First-principles data

r²SCAN predicts that Ir3Pt [P63/mmc] (remark: doubtful: it includes the strain energy of another functional's geometry) has a ΔEf of 0.20 eV/atom.
PBE+D3 gives F2HK [I4/mcm] a ΔEf of -2.49 eV/atom. When it is measured, the formation enthalpy is -927.8 kJ/mol, or -2.404 eV/atom (298.15 K, evaluated thermochemical table).
PET-OMat-S (machine-learned potential) predicts that Cs3La2LuS6 [C2/m] has a ΔEf of -1.86 eV/atom.
PET-OMAD-S (machine-learned potential) predicts that VNbC2 [C2/m] has a ΔEf of -0.53 eV/atom.
MACE-MPA-0 (machine-learned potential) predicts that BaPtSi3 [I4mm] has a ΔEf of -0.60 eV/atom.
DFT-LDA gives HfO8Ti2V [P2] (remark: doubtful: it includes the strain energy of another functional's geometry) a ΔEf of -3.27 eV/atom.
GGA-PBEsol predicts that In6P4SbAs [Cm] has a ΔEf of -0.16 eV/atom.
PBE+D3(BJ) gives chalcopyrite CuGaS2 [I-42d] a ΔEf of -0.65 eV/atom.
GGA-PBE predicts that Cd2GeO8SnZn2 [Pmm2] has a ΔEf of -1.36 eV/atom.
MACE-MPA-0+D3(BJ) (machine-learned potential) predicts that AgAuCl3Cs2I3 [Fmm2] has a ΔEf of -1.11 eV/atom.
PET-OMAD-S+D3(BJ) (machine-learned potential) gives HfZrCl8 [P2] a ΔEf of -1.92 eV/atom.
PET-MAD-S 1.6 (machine-learned potential) predicts that GaAl4Sb5 [Imm2] has a ΔEf of -0.26 eV/atom.
GGA-PBE predicts that Bi2O2Se [I4/mmm] has a ΔEf of -0.97 eV/atom. When it is measured, the formation enthalpy is -438 kJ/mol (give or take 0.035, at 298 K, from decomposition pressures).
PET-OMAD-S (machine-learned potential) gives a two-dimensional (2D) nanosheet of B2CSe [R3m] (layer number N = 1) (remark: doubtful: it includes the strain energy of another functional's geometry) a ΔEf of 0.21 eV/atom.
r²SCAN predicts that Ba2O6TaZr [Fm-3m] has a ΔEf of -3.38 eV/atom.
PBE+D3(BJ) predicts that zincblende GaSb [F-43m] (remark: doubtful: it includes the strain energy of another functional's geometry) has a ΔEf of -0.11 eV/atom. As measured, it has a formation enthalpy of -41.9 kJ/mol.
vdW-DF-C09 predicts that Sr2TiSnO6 [P4/mmm] has a ΔEf of -3.01 eV/atom.
PET-OMat-S+D3(BJ) (machine-learned potential) predicts that InLiTe2 [P3m1] has a ΔEf of -0.53 eV/atom.
DFT-LDA gives As2Ga4InP3 [Cm] (remark: doubtful: it includes the strain energy of another functional's geometry) a ΔEf of -0.33 eV/atom.
GGA-PBE gives AsNb3P3Ta [Pmm2] a ΔEf of -0.93 eV/atom.
PET-OMat-S (machine-learned potential) predicts that TaMnSi4 [C2/m] has a ΔEf of -0.34 eV/atom.
GGA-PBEsol predicts that MnAs [Pnma] has a ΔEf of -0.31 eV/atom. Experiment gives MnAs (NiAs type, P63/mmc) a formation enthalpy of -0.299 eV/atom (298 K).
WC gives Ni3Cu3Sn2 [Pm] (remark: doubtful: it includes the strain energy of another functional's geometry) a ΔEf of -0.07 eV/atom.
GGA-PBE gives Ca4BiSbO [Cmcm] a ΔEf of -1.58 eV/atom.